With r2SCAN shifted to the HSE06 gap, we obtain for orthorhombic LaIrO3 (space group Pnma) a calculated absorption onset relative to the band gap of 0.32 eV, an optical absorption edge at 10 μm⁻¹ (direct transitions only) of 2.89 eV, an optical absorption coefficient for vertical transitions at a wavelength of 589 nm of 0.00 per μm and a maximum theoretical PV efficiency for a 0.5-micrometer-thick absorber (direct absorption only) of 9.8 %.

With GW (G₀W₀@r2SCAN), we obtain for La2CoMnO6 (space group R-3) a calculated minimum vertical gap between the valence and conduction bands of 2.15 eV, a calculated electronic band gap E_g with SOC included of 1.72 eV, an absolute energy difference between the majority- and minority-spin VBMs of 0.52 eV, an abs(E_CBM↑ − E_CBM↓) of 0.28 eV, a Z(VBM) of 0.63 and a Z factor at the conduction band edge of 0.66.

Calculations on orthorhombic V6Mn5Ge (space group Immm) with DFT (r2SCAN) yield a formation energy of -0.2 eV atom⁻¹.

Calculations on monoclinic KCr(SeO4)2 (space group C2/m) with DFT (r2SCAN) yield an electron effective mass along b of 1.1 m0, an effective electron mass at 2° to the a direction of 2.6 m0 and a m_e* at 2° from the ab-plane normal of 48 m0.

With DFT (r2SCAN), we obtain for Y3Ru2Sn (space group P4/mmm) an EFG tensor eigenvalue V_zz for Ru of 3.18 ×10²¹ V/m², an asymmetry parameter η of the Ru EFG tensor of 0.00, a magnitude of C_Q(Ru) of 35.3 MHz, a max. NQR freq. (Ru) of 10.6 MHz, an EFG tensor eigenvalue V_zz for Sn of -6.88 ×10²¹ V/m² and an asymmetry parameter η of the Sn EFG tensor of 0.00.

With hybrid DFT (HSE06), we obtain for CdI2 (space group P-3m1) a calculated band gap E_g of 3.2 eV. Experimentally, CdI2 (4-layer polytype, P-3m1) has a band gap of 3.1 eV (film, 150 nm, 295 K, optical absorption).

Calculations on tetragonal CsK2Ag2Cl7 (space group I4/mmm) with r2SCAN+rVV10 yield an EFG tensor eigenvalue V_zz for Cs of 0.79 ×10²¹ V/m², an asymmetry parameter η of the Cs EFG tensor of 0.00, a magnitude of C_Q(Cs) of 0.066 MHz, a max. NQR freq. (Cs) of 0.014 MHz, an EFG tensor eigenvalue V_zz for K of -0.82 ×10²¹ V/m² and an asymmetry parameter η of the K EFG tensor of 0.00.

Calculations on cubic ScTiCuZn (space group F-43m) with DFT (r2SCAN) yield a n(Zn 3d) per atom summed over filled states of 9.9 and a centre of gravity of the occupied Zn 3d states with respect to the Fermi energy of -7.33 eV.

Calculations on cubic Fr2NaEuI6 (space group Fm-3m) with r2SCAN+rVV10 yield a cell volume per atom of 46 Å³ per atom.

With hybrid DFT (HSE06), we obtain for monoclinic C10H12Br4CuN2 (space group C2/c) a calculated band gap E_g of 2.2 eV.

Calculations on Ti3NbGa2N2 (space group P3m1) with DFT (r2SCAN) yield a mean atoms-in-molecules (AIM) basin volume for Ti of 9.7 Å³, a mean atoms-in-molecules (AIM) basin volume for Nb of 14.0 Å³, a mean atoms-in-molecules (AIM) basin volume for Ga of 20.1 Å³ and a mean atoms-in-molecules (AIM) basin volume for N of 11.0 Å³.

Calculations on tetragonal MgZr6Zn (space group P4/mmm) with DFT (r2SCAN) yield a zirconium 4d density of states at the Fermi energy per eV per zirconium atom of 0.86 and a zinc 3d density of states at the Fermi energy per eV per zinc atom of 0.013.

With DFT (r2SCAN), we obtain for tetragonal Ni2RhGa3 (space group P4/mmm) a worst-axis resistivity scaling figure of merit ρ_0 × λ of 13.0 ×10⁻¹⁶ Ω m².

Calculations on orthorhombic CsLiFeS2 (space group Cmme) with DFT (r2SCAN) yield an electron effective mass of 4.70 m0.

With r2SCAN+rVV10, we obtain for tetragonal HfTiBi4 (space group I422) an average Bader charge of Hf of 1.13 e, an average Bader charge of Ti of 1.02 e and an average Bader charge of Bi of -0.54 e.

With DFT (r2SCAN), we obtain for Ca2AgZn6 (space group Fm-3m) a calcium 3d density of states at the Fermi energy per eV per calcium atom of 0.81, a silver 4d density of states at the Fermi energy per eV per silver atom of 0.037 and a zinc 3d density of states at the Fermi energy per eV per zinc atom of 0.007.